Simulation summary

L12 Pt3Sn (Pm-3m, no. 221), at 5 GPa by DFT (PBE) (remark: without LO-TO splitting) → highest-frequency Γ mode without LO–TO splitting 175 cm-1
TaMo2N3 (P63/mmc) by PET-MAD-S 1.6 (machine-learned potential) (remark: without LO-TO splitting) → highest-frequency Γ mode without LO–TO splitting 528 cm-1
cubic Rb2AgInF6 (Fm-3m, no. 225) by DFT (PBEsol) → wavenumber of the lowest-lying optical phonon at the Brillouin zone centre (negative if imaginary) -71.47 cm-1, relative permittivity ε_r (electronic contribution, averaged over directions) 2.579, n_∞ (orientational average) 1.606, Δn (n_e − n_o) 0.000
Mg2SnSiO6 (R3) by MACE-MPA-0 (machine-learned potential) → single-crystal elastic constant C44 65.49 GPa, ν_H 0.269, isotropic aggregate V_P 7.567 km s⁻¹, transverse elastic wave velocity in the polycrystal 4.257 km s⁻¹, Debye temperature Θ_D from the average sound velocity 647.0 K
monoclinic Al3B4N7 (Cm, no. 8), at 4 GPa by r2SCAN+rVV10 → theoretical E_g 3.07 eV
MgO (Fm-3m), +3% uniaxial strain along [111], other dimensions held by r2SCAN meta-GGA → effective mass of electrons 0.35 m₀
trigonal ordered Sn0.25Si0.75 (P-3m1, no. 164) by PET-OMat-S (machine-learned potential) (remark: without LO-TO splitting) → highest-frequency Γ mode without LO–TO splitting 459 cm-1
orthorhombic ordered In0.25Al0.75Sb (Pmm2, no. 25) by DFT (PBE) → lattice constant a 4.482 Å, lattice parameter b 8.956 Å, c lattice constant 6.309 Å, ρ_calc 4.477 g/cm³, nearest-neighbor distance averaged over all atoms 2.716 Å, smallest first-neighbour distance of indium 2.833 Å
β-Mg2P2O7 (C2/m) by DFT (PBEsol) → effective mass of electrons 0.46 m₀
SnSiO4 (Cmmm), +2.4% biaxial strain in the (010) plane, other dimensions held by DFT (PBEsol) → theoretical E_g^dir 1.512 eV
rhombohedral Sc4IrCuAl2 (R-3m, no. 166) by SevenNet-0 (machine-learned potential) (remark: without LO-TO splitting) → highest-frequency Γ mode without LO–TO splitting 265 cm-1
orthorhombic SnHg2S3 (Immm, no. 71) by DFT (PBE) → density of states within about 0.2 eV of the Fermi energy 0.262 states/eV per atom
orthorhombic CoAuIn2 (Cmmm, no. 65), +3% biaxial strain in the (100) plane by DFT (PBE) → maximum distance from Au to its first-shell neighbors 2.929 Å, strain perpendicular to the (100) plane -1.986 %
cubic CaAu5 (F-43m, no. 216), -2% biaxial strain in the (111) plane by DFT (PBEsol) → density of states within about 0.2 eV of the Fermi energy 0.334 states/eV per atom, strain-induced change in total energy 10.73 meV per atom, direction-averaged in-plane stress σ_ip (positive for tension) -4.550 GPa
21R-SiC (R3m, no. 160) by PET-MAD-S 1.6 (machine-learned potential) → heat of formation -0.34 eV/atom; vs experiment: SiC (β, cubic, F-43m): formation enthalpy -65 kJ/mol (298 K)
KBiHf2O6 (Fm-3m) by r2SCAN meta-GGA → average volume per atom 13.8 Å³/atom
trigonal CaMgTe2 (P3m1, no. 156) by DFT (PBEsol) → ε(0) 7.5
tetragonal La3Ge2N3O4 (I-4m2, no. 119) by SevenNet-0 (machine-learned potential) (remark: without LO-TO splitting) → highest-frequency Γ mode without LO–TO splitting 778 cm-1
tetragonal ordered ZnSe0.8Te0.2 (I-4m2, no. 119) by DFT (PBE) → theoretical E_g^dir 0.905 eV
tetragonal TiSn3O6 (P4/mmm, no. 123) by SevenNet-l3i5 (machine-learned potential) → heat of formation -1.71 eV/atom
trigonal Ni2Si3 (P-3m1, no. 164), on the lattice of Pt2Si3 by DFT (PBE) → density of states within about 0.2 eV of the Fermi energy 0.590 states/eV per atom
KBSi2O6 (P212121), at 4.5 GPa by HSE03 → theoretical E_g 7.42 eV
rhombohedral Ge7SeTe6 (R3, no. 146) by DFT (PBEsol) → average volume per atom 25.5 Å³/atom
rocksalt HfN (Fm-3m, no. 225) by DFT (PBE) → average volume per atom 11.6 Å³/atom; vs experiment: volume 11.53 Å³/atom (diffraction)
cubic La2FeAlO6 (Fm-3m, no. 225) by TPSS (remark: not the ground state) → density of states within about 0.2 eV of the Fermi energy 0.717 states/eV per atom, spin polarisation of the electronic states near the Fermi level -24.78 %, largest local magnetic moment (spin contribution) 2.862 μ_B
tetragonal CuMn7C2 (P4/mmm, no. 123) by r2SCAN meta-GGA (remark: doubtful: it includes the strain energy of another functional's geometry) → heat of formation 0.31 eV/atom
C15 TiCo2 (Fd-3m, no. 227), +3% uniaxial strain along [001], other dimensions held by SevenNet-0 (machine-learned potential) → strain-induced change in total energy 6.941 meV per atom, uniaxial tensile stress (negative in compression) 5.853 GPa
trigonal Cu2ScGaO4 (P-3m1, no. 164) by PBE0 → theoretical E_g 3.01 eV
orthorhombic Ag3Sn, +2.4% biaxial strain in the (010) plane by DFT (PBE) → average volume per atom 19.9 Å³/atom; vs experiment: unstrained Ag3Sn (Pmmn): volume 18.49 Å³/atom (diffraction)
orthorhombic Ag4Cu3In3 (Amm2, no. 38), at 5 GPa by PET-OMat-S (machine-learned potential) → average volume per atom 17.0 Å³/atom
Ruddlesden-Popper Sr2TiO4 (I4/mmm, no. 139), at 4 GPa by DFT (PBE) → shear modulus (VRH average) 79.67 GPa, Hill Young's modulus E_H 201.9 GPa, single-crystal elastic constant C11 267.9 GPa, single-crystal elastic constant C12 73.61 GPa, single-crystal elastic constant C13 89.45 GPa
tetragonal ordered Sc0.75Al0.25N (I4/mmm, no. 139) by r2SCAN meta-GGA → average volume per atom 10.8 Å³/atom